Task: estimate the DFT-PBEsol result for ordered BiGa0.5In0.5S3 in P-6m2, No. 187 (+3% uniaxial strain along [0001], other dimensions held).
Answer: computed band gap 0.33 eV

Q: What does SevenNet-0 (machine-learned potential) give for HfTaC2 in P2/m, No. 10 (+3.6% uniaxial strain along [100])?
A: The volume is 12.0 Å³/atom.

Q: What does DFT-PBE give for ordered PbHf0.5Ti0.5O3 in Pmm2, No. 25 (remark: doubtful)?
A: The electron effective mass is 1.17 m_e.

Q: What does PBE+D3(BJ) give for Cd2HgZn3Te6 in P3m1, No. 156?
A: The computed smallest direct gap is 0.400 eV.

Q: What does DFT (LDA) give for PdNiSi2 in P2_1/m, No. 11 (remark: doubtful: it includes the strain energy of another functional's geometry)?
A: The formation energy is -0.57 eV/atom.

In experiments on Ba2In2O5 (Ima2), the optical gap is 2.94 eV (at an unstated temperature, by diffuse reflectance spectroscopy, on a polycrystal).
Q: What does hybrid DFT (HSE06) give for Ba2In2O5 in Ima2 (+1.5% uniaxial strain along [001])?
A: The computed band gap is 2.13 eV.

Task: estimate the DFT (r2SCAN) result for ordered Ta0.5Nb0.5C in P-6, No. 174.
Answer: lattice constant a 5.305 Å, lattice constant c 6.002 Å, density 10.14 g/cm³, mean distance to the nearest neighbour 2.168 Å, shortest distance from Ta to its first shell of neighbours 2.190 Å and longest distance from Ta to its first shell of neighbours 2.212 Å

Task: estimate the PET-OMAD-S (machine-learned potential) result for TiWO5 in Pmn2_1, No. 31 (+1% biaxial strain in the (001) plane).
Answer: energy relative to the unstrained cell 2.091 meV/atom and mean in-plane stress, positive in tension 2.518 GPa

Task: estimate the MACE-MPA-0 (machine-learned potential) result for TaMoN2 in P-3m1, No. 164.
Answer: elastic constant C44 141.9 GPa, Poisson's ratio (Hill average) 0.314, longitudinal speed of sound in a polycrystal 7.017 km/s, transverse speed of sound in a polycrystal 3.657 km/s and elastic Debye temperature 555.9 K

Task: estimate the DFT (LDA) result for a sheet of GeS.
Answer: electron affinity 3.54 eV

Task: estimate the MACE-MPA-0 (machine-learned potential) result for AlLuTa2O8 in P2, No. 3.
Answer: formation energy -3.25 eV/atom

Q: What does SevenNet-0+D3(BJ) (machine-learned potential) give for ordered Mg0.5Cd0.5SnO3 in R3, No. 146?
A: The volume is 12.3 Å³/atom.